DFT results

When cubic BaZrO$_{3}$ (at the r2SCAN geometry) is calculated with QSGW with the vertex, the calculated E$_{g}$ (direct) is 6.24 eV. Experimentally, it has a smallest direct gap of 4.86 eV (cubic perovskite, UV-visible transmittance).

We ran PBE0 on Zn2SiO4 (R-3) and found that its calculated band gap is 5.53 eV. When it is measured, the band gap is 5.4 eV (willemite).

We ran revPBE+D3 on copper cadmium titanium oxide (Cu$_{3}$CdTi$_{4}$O$_{12}$) (Im$\bar{3}$, no. 204) and found that its optical permittivity ε$_{opt}$ is 10.4.

We ran PBE+U on delafossite CuCrO$_{2}$ (remark: without LO-TO splitting) and found that its highest optical phonon frequency at Γ is 661 1/cm. When it is measured, the highest zone-centre phonon is 702.7 cm⁻¹ (3-layer polytype, powder, Raman).